{"compound": "Sn2ZnCdO6", "space_group": "R3, No. 146", "method": "HSE06+D3(BJ)", "calculated band gap [eV]": 2.8}
{"compound": "Cu4Nb2TiTa", "space_group": "P4mm, No. 99", "method": "vdW-DF2", "atomic volume [A^3/atom]": 16}
{"compound": "SnSi5C6", "space_group": "P3m1, No. 156", "system": "-1.5% [11-20] uniaxial strain", "method": "DFT-LDA", "lattice constant a [Å]": 3.140, "lattice constant c [Å]": 15.54, "volumetric mass density [g/cc]": 4.184, "average nearest-neighbor distance [Å]": 1.887, "shortest Si–neighbor distance in the first coordination shell [Å]": 1.839, "largest Si–ligand distance in the first coordination shell [Å]": 1.918}
{"compound": "SnMgN2", "space_group": "P3m1, No. 156", "method": "DFT (PBEsol)", "C44 [GPa]": 48.20}
{"compound": "TiAl2SrO6", "space_group": "P4/mmm, No. 123", "method": "DFT (PBE)", "directional harmonic mean hole mass ⟨1/mh*⟩⁻¹ [m0]": 0.636, "Hill shear modulus [GPa]": 117.6, "Hill Young's modulus EH [GPa]": 290.9, "C11 [GPa]": 328.6, "C12 [GPa]": 138.5}
{"compound": "ilmenite-type MnGeO3", "method": "DFT (PBEsol)", "largest atomic spin magnetic moment [μB]": 4.279, "experiment": "ordered moment 4.6 μB (for Mn, 4.2 K, time-of-flight neutron powder diffraction)"}
{"compound": "PtSn", "space_group": "Pm-3m", "system": "on the lattice of CoSn", "method": "DFT (PBEsol)", "bulk elastic modulus [GPa]": 387}
{"compound": "GaInS3", "space_group": "R3c, No. 161", "system": "+3% (0001) biaxial strain", "method": "DFT (PBEsol)", "softest optical mode frequency at q = 0 (negative if unstable) [cm⁻¹]": 63.46}
{"compound": "Mo2W2S5Se3", "system": "atomically thin sheet, uniaxial strain of +2.4% in the sheet plane, transverse to the shortest primitive vector", "method": "DFT (PBEsol)", "calculated band gap [eV]": 1.6}
{"compound": "Mo4ZrHfN6", "space_group": "P3m1, No. 156", "system": "+0.8% (0001) biaxial strain", "method": "DFT (PBE)", "lattice constant a [Å]": 2.952, "lattice constant c [Å]": 17.27, "volumetric mass density [g/cc]": 9.398, "average nearest-neighbor distance [Å]": 2.213, "shortest Mo–neighbor distance in the first coordination shell [Å]": 2.187, "largest Mo–ligand distance in the first coordination shell [Å]": 2.222}
{"compound": "Au3CuSn4", "space_group": "P2/m", "system": "-1% uniaxial strain along [001]", "method": "DFT (PBEsol)", "D(E) averaged from about 0.2 eV below to about 0.2 eV above EF [states/eV per atom]": 0.328, "elastic strain energy [meV atom⁻¹]": 0.314, "uniaxial stress (+ tensile, − compressive) [GPa]": -0.553}
{"compound": "Pb4HgCo", "space_group": "I422, No. 97", "method": "revTPSS", "atomic volume [A^3/atom]": 25}
{"compound": "Bi2PCl2I", "system": "atomically thin sheet", "method": "HSE06 hybrid DFT", "E_vac − E_CBM [eV]": 3.7}
{"compound": "TaInO2", "space_group": "R-3m, No. 166", "system": "at a pressure of 15 GPa", "method": "DFT-LDA", "D(E) averaged from about 0.2 eV below to about 0.2 eV above EF [states/eV per atom]": 0.294}
{"compound": "TaZrS4", "space_group": "P2/m", "method": "r²SCAN+D3(BJ)", "average distance from the Zr site to its 6 nearest neighbors [Å]": 2.552}
{"compound": "MgO", "space_group": "P42/mnm, No. 136", "system": "-1% [001] uniaxial strain", "method": "LAK", "effective mass of electrons [m0]": 0.38}
{"compound": "TiRuBa2O6", "space_group": "P4/mmm, No. 123", "method": "DFT (PBE)", "remark": "doubtful", "net spin moment [μB/atom]": 0.1}
{"compound": "ZnCdSeTe", "space_group": "R3m, No. 160", "method": "DFT (PBEsol)", "atomic volume [A^3/atom]": 23}
{"compound": "HgZnSeTe", "space_group": "Pmm2, No. 25", "system": "+3% (001) biaxial strain", "method": "PET-MAD-S 1.6+D3(BJ) (machine-learned potential)", "atomic volume [A^3/atom]": 29}
{"compound": "PdPt3GeSi3", "space_group": "Pm, No. 6", "method": "DFT (PBEsol)", "formation energy [eV atom⁻¹]": -0.7}
{"compound": "rhombohedral TiBaO3", "system": "+2.4% (0001) biaxial strain", "method": "DFT (PBE)", "softest optical mode frequency at q = 0 (negative if unstable) [cm⁻¹]": 126.3}
{"compound": "CuYTe2", "space_group": "P-4m2", "system": "on the lattice of CuBiTe2", "method": "PBE+D3(BJ)", "calculated lowest direct bandgap [eV]": 1.626}
{"compound": "Al2AsBi", "space_group": "P3m1, No. 156", "method": "PBE+D3(BJ)", "remark": "without LO-TO splitting", "maximum zone-center phonon frequency (no LO-TO splitting) [cm⁻¹]": 354}
{"compound": "In10P8SbAs", "space_group": "Pm, No. 6", "method": "PET-MAD-S 1.6+D3(BJ) (machine-learned potential)", "formation energy [eV atom⁻¹]": -0.3}